DFT results

Crystal  Space group  Case  Method  Result  observed
Sn3As4  I-43d, cubic  pressure: 20 GPa  PBEsol  lattice constant a 8.021 Å; density 8.440 g/cm³; mean distance to the nearest neighbour 2.696 Å; mean distance from the As site to its 3 nearest neighbours 2.696 Å  -
In2GaAlSb4  Pmm2, orthorhombic  -  PBEsol  lattice constant a 4.476 Å; lattice constant b 8.954 Å; lattice constant c 6.321 Å; density 5.332 g/cm³; mean distance to the nearest neighbour 2.707 Å  -
WTiSi2  Pmc21  -  PBEsol  lattice constant a 3.924 Å; lattice constant b 4.816 Å; lattice constant c 5.992 Å; density 8.442 g/cm³; mean distance to the nearest neighbour 2.484 Å; shortest distance from W to its first shell of neighbours 2.505 Å  -
rutile titanium(IV) oxide  P42/mnm, tetragonal  +1% equibiaxial strain in (001)  r2SCAN  lattice constant a 4.643 Å; lattice constant c 2.936 Å; density 4.192 g/cm³; mean distance to the nearest neighbour 1.947 Å; shortest distance from O to its first shell of neighbours 1.947 Å; longest distance from O to its first shell of neighbours 2.004 Å  unstrained TiO2 (rutile, P42/mnm): a = 4.58, c = 2.95 Å, density 4.2 g/cm³
zinc tin trioxide (ZnSnO3)  R32, rhombohedral  -1.2% equibiaxial strain in (0001)  PBE  lattice constant a 5.282 Å; lattice constant c 14.57 Å; density 6.570 g/cm³; mean distance to the nearest neighbour 2.045 Å; shortest distance from Zn to its first shell of neighbours 2.035 Å; longest distance from Zn to its first shell of neighbours 2.035 Å  -
Pt2Hg2O7  Fd-3m, cubic  -  PBE  lattice constant a 10.33 Å; density 10.88 g/cm³; mean distance to the nearest neighbour 2.061 Å; shortest distance from Pt to its first shell of neighbours 1.995 Å; longest distance from Pt to its first shell of neighbours 1.995 Å  -
westerveldite (iron monoarsenide)  -  -  PBEsol  lattice constant a 5.382 Å; lattice constant b 3.219 Å; lattice constant c 5.960 Å; density 8.410 g/cm³; mean distance to the nearest neighbour 2.304 Å; shortest distance from As to its first shell of neighbours 2.304 Å  a = 5.44, b = 3.371, c = 6.026 Å (diffraction, on the paper's own axes), density 7.85 g/cm³ (orthorhombic)
hexagonal iron monotelluride  P63/mmc, hexagonal  uniaxially strained by +0.5% along [0001]  PBEsol  lattice constant a 4.004 Å; lattice constant c 5.001 Å; density 8.774 g/cm³; mean distance to the nearest neighbour 2.564 Å; shortest distance from Te to its first shell of neighbours 2.628 Å; longest distance from Te to its first shell of neighbours 2.628 Å  unstrained FeTe (NiAs type, P63/mmc): a = 3.8, c = 5.65 Å (composition may deviate from nominal); unstrained FeTe (P4/nmm): density 6.8 g/cm³
HfZr2TiO8  Cmmm  -1% biaxial strain in the (001) plane  PBE  lattice constant a 6.744 Å; lattice constant b 6.774 Å; lattice constant c 6.414 Å; density 6.084 g/cm³; mean distance to the nearest neighbour 2.027 Å; shortest distance from Zr to its first shell of neighbours 2.096 Å  -
PdSeS  P21/c, monoclinic  uniaxially strained by -0.5% along [001]  rVV10  lattice constant a 5.735 Å; lattice constant b 5.829 Å; lattice constant c 7.619 Å; density 5.672 g/cm³; mean distance to the nearest neighbour 2.324 Å; shortest distance from S to its first shell of neighbours 2.138 Å  -
InAlN2  P3m1  +0.75% uniaxial strain along [0001]  PBEsol  lattice constant a 3.298 Å; lattice constant c 5.483 Å; density 5.460 g/cm³; mean distance to the nearest neighbour 1.956 Å; shortest distance from In to its first shell of neighbours 2.095 Å; longest distance from In to its first shell of neighbours 2.180 Å  -
Sr2CaMoO6  Fm-3m, cubic  pressure: 2 GPa  PBEsol  lattice constant a 8.167 Å; density 4.966 g/cm³; mean distance to the nearest neighbour 2.126 Å  -